formula; symmetry; case; theory; remark; volume [Å³ per atom]; measured
sodium aluminum tungstate; P-3m1, no. 164; -; MS0; -; 14.1; -
NbW2Mo8; C2/m, no. 12; (010) plane strained biaxially by -1.6%; SevenNet-0 (machine-learned potential); -; 16.1; -
BaPtNiAl5; Imm2, no. 44; -; PET-OMat-S (machine-learned potential); -; 19.5; -
UV2; Fd-3m, no. 227; -; DFT (r2SCAN); -; 16.0; -
C4H10Se; P1; -; rVV10; -; 9.3; -
Nb4Au; Fmmm, no. 69; +2.4% [001] uniaxial strain; DFT (r2SCAN); -; 17.9; -
AgSn; Pm-3m, no. 221; -; DFT-PBEsol; -; 21.3; -
Ir4Sb4SeS3; R3, no. 146; -; DFT-PBEsol; -; 18.6; -
Fe7Co5PtNi; P4mm, no. 99; under 5 GPa pressure; EAM (force field); -; 11.2; -
CuAl3P2Te2; P-4m2, no. 115; -; hybrid DFT (HSE06); -; 23.8; -
C12H12N2Te2; P-1; at 6 GPa; rVV10; doubtful: the cell isn't fully relaxed; 9.1; C12H12N2Te2 (P-1) at ambient pressure: volume = 11.63 Å³/atom (93 K, diffraction)
NbMoInC; P-3m1, no. 164; -; DFT (r2SCAN); -; 15.2; -